Simulation summary

DFT-PBE gives L12 Fe₃Ni (under biaxial strain of -2.4% in the (111) plane) a density of states within about 0.2 eV of the Fermi level of 1.431 states/eV per atom, a spin polarisation near the Fermi level of 27.66 % and a largest spin moment on one atom of 1.666 μB.
vdW-DF2 predicts that BaSrCr₂O₆ in Fm3̄m (under biaxial strain of +2% in the (001) plane) has a density of states within about 0.2 eV of the Fermi level of 0.751 states/eV per atom and a largest spin moment on one atom of 1.698 μB.
r2SCAN+rVV10 gives CuBr₂ in P3̄m1 a density of states within about 0.2 eV of the Fermi level of 1.010 states/eV per atom, a mean Fermi velocity of 1.706 10⁵ m/s, a spin polarisation near the Fermi level of -99.59 % and a largest spin moment on one atom of 0.464 μB. When CuBr2 (C2/m) is measured, the ordered moment is 0.39 μB (for Cu, 1.8 K, neutron powder diffraction).
rev-vdW-DF2 predicts that Pd₂GeSi in Pmc2₁ (under biaxial strain of +3% in the (001) plane) has a density of states within about 0.2 eV of the Fermi level of 0.284 states/eV per atom.